Simulation summary

formula; space group; method; volume per atom [A^3/atom]; experimental value
Ca2Ni4SnSb3; P-4m2; r2SCAN meta-GGA; 19.6; -
La3 Ni7 Pd2; R-3m; r2SCAN meta-GGA; 15.9; -
Al1 C1 Cr1 Ta1; P63mc; r2SCAN meta-GGA; 13.2; -
Cl1 La1 O3 Te1; Pnma; r2SCAN meta-GGA; 22.1; -
Bi2 Cu1 Fe1 O6; R3; r²SCAN+U; 12.1; -
Cl6 Ga1 Na2 Ti1; P1; r²SCAN+U+rVV10; 24.9; -
Ac1 Sc1 Te4 Tl2; P2/m; r²SCAN+rVV10; 35.5; -
Er2 K2 Pa1 S6; C2/m; r²SCAN+rVV10; 27.6; -
BaSrZnTe3; Pnma; r²SCAN+rVV10; 34.1; -
Ba8 Ca1; I4/mmm; r2SCAN meta-GGA; 64.0; -
(C6H4O2)(C6I2F4); P-1; r²SCAN+rVV10; 13.4; volume 14.75 Å³/atom (296 K, diffraction)
Mn2 Pd9 Sb1; P4/mmm; r2SCAN meta-GGA; 15.3; -
As4 Hf1 Ni3 Pd1 Ti1 Zr1; Pm; r2SCAN meta-GGA; 15.9; -
Ba1 Nb2 O6 Ta2; P4/mmm; r2SCAN meta-GGA; 13.0; -
Cl4 Na1 Rb1 Sr1; P21/m; r²SCAN+rVV10; 30.5; -
F8 Ge1 K2 Na1; P-1; r2SCAN meta-GGA; 14.4; -
Ag1 Au4 Ga3 La2; P-4m2; r2SCAN meta-GGA; 21.3; -
Cr3 V1 W2; P4/mmm; r2SCAN meta-GGA; 13.3; -
Nb4VGe3; I4/mcm; r2SCAN meta-GGA; 16.0; -
Ti5Cu; Cmmm; r2SCAN meta-GGA; 16.3; -
Cd1 Na2 S4 Th1; P2/m; r2SCAN meta-GGA; 23.2; -
Al45 Cr7; C2/m; r2SCAN meta-GGA; 15.3; -
Bi4 Br2 O9 Te2; P4mm; r²SCAN+rVV10; 16.6; -
Cr1 O6 Sb1 Sr2; C2/m; r²SCAN+U; 12.2; -